Calculated properties

Q: What does WC give for the (101) surface plane of InTe (indium monotelluride) (#140) (8.1 Å thin film)?
A: The calculated direct band gap is 0.536 eV.
In the lab, bulk InTe (I4/mcm) shows a band gap of 0.22 eV (polycrystal, optical absorption).

Q: What does MS2 give for trigonal tellurium (#152)?
A: The calculated direct band gap is 0.263 eV.
As measured, it has a band gap of 0.32 eV (300 K, direct).